First-principles data

Task: estimate the r2SCAN+rVV10 result for the cubic Sc3SbO(310) surface (space group Pm-3m, No. 221).
Answer: surface energy per unit area 1.04 J/m^2

Q: What does r2SCAN+D4 give for orthorhombic niobium telluride (NbTe5) (space group Cmcm, No. 63)?
A: The K0 is 21 GPa.

Task: estimate the HSE06 with spin-orbit coupling result for PbSb2Te4 (space group R-3m).
Answer: E_inv (HSE06, negative for inverted bands) -0.17 eV, HSE06+SOC band gap 0.16 eV and topological gap (HSE06) 0.16 eV

Task: estimate the r2SCAN result for CrFeSi2 (space group P21).
Answer: rigidity modulus 134 GPa and modulus of elasticity 323 GPa

Task: estimate the r2SCAN+D4 result for rhombohedral Bi (space group R-3m).
Answer: volume per atom 35.9 Å^3/atom
In experiments on it, the volume is 35.38 Å³/atom (diffraction).

Task: estimate the Boltzmann equation in r2SCAN result for tetragonal ordered MgSe0.5S0.5 (space group P-4m2, No. 115).
Answer: relative coherence contribution to the lattice thermal conductivity at 300 K (BTE, r2SCAN) 0.32 %, r2SCAN Boltzmann-transport lattice thermal conductivity anisotropy (highest/lowest direction) at 300 K 1.29, lattice thermal conductivity along the least conductive direction at 300 K (BTE, r2SCAN) 17.10 W m-1 K-1, mean fractional phonon linewidth ⟨Γ/ω⟩ at T = 300 K from r²SCAN 0.7 % and lattice thermal conductivity (κxx + κyy + κzz)/3 at 300 K (r2SCAN, BTE) 20.39 W m-1 K-1

Q: What does r2SCAN+rVV10 with the gap of HSE06, with independent particles give for Cd5Al2Te8 (space group I-4m2)?
A: The maximum principal long-wavelength index of refraction is 2.70 and the E0 (Wemple-DiDomenico model) is 4.7 eV.

Q: What does PBEsol give for Sr2CaUO6 (space group P21/c) (temperature: 300)?
A: The phonon thermal conductivity κph in the best heat-conducting direction at 300 K (Boltzmann transport, PBEsol functional) is 2.92 W m-1 K-1, the average lattice thermal conductivity of the isotopically pure crystal at 300 K (BTE, PBEsol) is 2.66 W m-1 K-1, the proportion of heat-carrying phonon scattering caused by 4-phonon interactions at 300 K (Peierls-Boltzmann equation, DFT-PBEsol) is 14.2 %, the PBEsol BTE phonon MFP at 50% thermal conductivity accumulation at 300 K is 37.5 nm, the phonon thermal conductivity in the a direction at 300 K from the BTE with PBEsol force constants is 2.87 W m-1 K-1 and the lattice thermal conductivity along the b axis at 300 K from the Boltzmann transport equation with PBEsol is 2.47 W m-1 K-1.

Task: estimate the r2SCAN result for the (111) surface of Fe13Rh3 (space group P4/mmm).
Answer: surface energy per unit area 2.65 J/m^2

Q: What does r2SCAN give for hexagonal Hf2CBi (space group P6_3/mmc, No. 194)?
A: The rigidity modulus is 56 GPa and the modulus of elasticity is 147 GPa.

Q: What does r2SCAN+U give for cubic strontium titanium oxide (Sr3Ti5O12) (space group Ia-3d, No. 230)?
A: The volume per atom is 13.4 Å^3/atom.

Q: What does r2SCAN give for orthorhombic ordered Cd0.75Zn0.25O (space group Pmn2_1, No. 31)?
A: The a-axis lattice thermal conductivity at 300 K (r2SCAN, phonon BTE) is 6.49 W m-1 K-1, the r2SCAN lattice thermal conductivity κL in the b direction at 300 K from the phonon Boltzmann equation is 5.68 W m-1 K-1, the κL along c at 300 K (r2SCAN-BTE) is 8.24 W m-1 K-1, the phonon mean-free-path at a normalised accumulated thermal conductivity of 0.5 at 300 K (Peierls–Boltzmann equation, r²SCAN) is 26.7 nm, the mean κ_lat at 300 K with no phonon–isotope scattering (r2SCAN phonon BTE) is 7.00 W m-1 K-1 and the four-phonon (4ph) share of scattering among the phonons responsible for heat transport at 300 K from the Peierls–Boltzmann equation in r2SCAN is 15.0 %.